{"formula": "MoTeO₆", "sg": "R3̄, no. 148", "xc": "HSE06 hybrid DFT", "calculated bandgap [eV]": 2.9}
{"formula": "cesium hexafluorostannate(IV)", "sg": "P3̄m1, no. 164", "xc": "r2SCAN meta-GGA", "formation energy per atom [eV/atom]": -3.0}
{"formula": "rock-salt ZrSe", "sg": "Fm3̄m, no. 225", "xc": "r2SCAN meta-GGA", "calculated bandgap [eV]": 0.0}
{"formula": "actinium thallium silicide (AcTlSi)", "sg": "Imma, no. 74", "case": "(103)-oriented surface", "xc": "r2SCAN meta-GGA", "remark": "perhaps lowered by a distortion", "E_surf [J m-2]": 0.5}
{"formula": "YGaGeO₅", "sg": "C2/c, no. 15", "xc": "r2SCAN meta-GGA", "theoretical density [g/cm3]": 5.55, "energy above the convex hull of competing phases [meV/atom]": 63, "cohesive energy (E_coh) [eV/atom]": 5.69}
{"formula": "iron(III) arsenate", "sg": "P1̄, no. 2", "xc": "r2SCAN+U", "largest site-resolved magnetic moment [Bohr magnetons]": 3.89, "magnetic polarization J [T]": 0.00, "magnetic energy difference ΔE = E_other − EFM (lowest-energy other order) [meV per magnetic atom]": -26, "experiment": "FeAsO4 (P21/c): ordered moment = 4.01 μB (for Fe, 4.2 K, time-of-flight neutron powder diffraction)"}
{"formula": "Ba3AlSnF5", "sg": "R-3m", "xc": "DFT-LDA", "magnetization M [μB/atom]": 0.0}
{"formula": "thallium aluminum sulfide (TlAlS₂)", "sg": "C2/m, no. 12", "case": "(010)-oriented surface", "xc": "r2SCAN meta-GGA", "semilocal ionization energy [eV]": 5.11, "electron affinity (semilocal DFT) [eV]": 2.52}
{"formula": "potassium zinc phosphide (K₄ZnP₂)", "sg": "R3̄m, no. 166", "xc": "r2SCAN+rVV10", "formation energy per atom [eV/atom]": -0.5}
{"formula": "silver copper iodide (AgCu₂I₃)", "sg": "Imm2, no. 44", "case": "Hᵢ defect", "xc": "the study of a defect (r2SCAN+rVV10, against HSE06's band edges)", "ΔEf of the defect at midgap under optimal growth conditions for its formation [eV]": 1.56}
{"formula": "Ba-Sc-Sn compound BaScSn", "sg": "I4/mmm, no. 139", "xc": "r2SCAN+rVV10", "calculated bandgap [eV]": 0.0}
{"formula": "Mg4TeS3", "sg": "P-6m2", "xc": "r2SCAN+rVV10", "volume [Å³ per atom]": 20}